First-principles data

Formula; Symmetry; System; observed; Functional; Remark; Result
TlGaPAs; R3m; -; -; PET-OMAD-S (machine-learned potential); -; bulk modulus B 58 GPa
In4As3Sb; Amm2, no. 38; -4.5% biaxial strain in the (001) plane, other dimensions held; -; PET-OMat-S (machine-learned potential); -; "strain-induced change in total energy 43.71 meV per atom; mean in-plane stress σ∥ (positive = tensile) -5.474 GPa"
WMoS2Te2; Cm; -; -; LDA; -; harmonic average of the effective mass of holes over crystal directions 1.536 m0
Hf3ZrCN3; Pmm2; -; -; PET-MAD-S 1.6 (machine-learned potential); -; "Voigt–Reuss–Hill shear modulus 148.6 GPa; aggregate Young's modulus Y (VRH) 363.4 GPa; Hill-averaged Poisson ratio 0.223; longitudinal sound speed in the polycrystalline material 5.947 km/s; shear sound speed (polycrystalline) 3.552 km/s; Debye temperature from elastic constants 511.3 K"
Cu5In; P-6m2; -; -; r²SCAN; -; near-Fermi-level density of states (DOS, window half-width ≈ 0.2 eV) 0.258 states/eV per atom
Al2CuCo2; R-3m, no. 166; -2.4% biaxial strain in the (0001) plane; -; PBE; -; average volume per atom 12.3 Å3/atom
TiHfN2; C2/m, no. 12; -; -; PBEsol; -; average volume per atom 10.4 Å3/atom
Ag2LiNa2F5; Imm2, no. 44; at 3 GPa; -; PBEsol; -; average volume per atom 12.1 Å3/atom
Hf3SrBa2O9; Cmmm, no. 65; -; -; PBE; doubtful: it includes the strain energy of another functional's geometry; E_f -3.42 eV per atom
K2CuAs; Cmcm; at 1.5 GPa; -; PET-MAD-S 1.6 (machine-learned potential); -; average volume per atom 26.2 Å3/atom
SnGe2SiO8; P2; -; -; SCAN; -; electron band mass 0.24 m0
HfZrTi2Te8; P2/m; -; -; PW91; doubtful: it includes the strain energy of another functional's geometry; E_f -0.78 eV per atom
Nb6TaN7; R-3, no. 148; -; -; PET-OMat-S (machine-learned potential); -; average volume per atom 11.1 Å3/atom
Sn2GeSi; R3m, no. 160; -2% uniaxial strain along [0001]; -; LDA; -; "cell parameter a 4.242 angstrom; lattice parameter c 20.73 angstrom; theoretical density 5.216 g/cc; mean distance to the closest neighbouring atom 2.549 angstrom; shortest Ge–neighbor distance in the first coordination shell 2.526 angstrom; longest Ge–neighbour distance in the first coordination sphere 2.598 angstrom"
Mo2SSe2Te; P3m1; -; -; r²SCAN+D3(BJ); -; average volume per atom 20.8 Å3/atom
CdI2-type PtSe2; -; -1% biaxial strain in the (0001) plane; unstrained PtSe2 (P-3m1): volume 20.18 Å³/atom (diffraction); LDA; -; average volume per atom 19.1 Å3/atom
MnS; Cmc21, no. 36; -; MnS (α, Fm-3m): ordered moment 5 μB (for Mn, low temperature, neutron diffraction); PBE; -; maximum spin magnetic moment on a single atom 3.978 μB
TiSiO4; F-43m, no. 216; -; -; rSCAN; -; electron band mass 3.97 m0
MnCdSSe; P3m1, no. 156; spins alternating (10-10) planes; -; HSE06; -; maximum spin magnetic moment on a single atom 4.282 μB
InSc2YN4; I4/mmm, no. 139; -; -; PET-OMAD-S (machine-learned potential); -; E_f -1.39 eV per atom
2H-GaCuO2; P63/mmc, no. 194; +2% biaxial strain in the (0001) plane, other dimensions held; -; r²SCAN; -; "strain-induced change in total energy 9.150 meV per atom; mean in-plane stress σ∥ (positive = tensile) 6.439 GPa"
LiAg3Ir2O6; C2/m; -3% uniaxial strain along [010]; -; HSE06; -; net magnetic moment μ 0.17 μB per atom
In2ZnS4; -; isolated sheet, +3% uniaxial strain along a shortest lattice vector; -; PET-OMat-S (machine-learned potential); -; "strain-induced change in total energy 3.899 meV per atom; uniaxial membrane stress (negative in compression) 2.307 N/m"
AgSbSeTe; P3m1; -; -; SevenNet-l3i5 (machine-learned potential); without LO-TO splitting; highest Γ-point phonon frequency 139 cm-1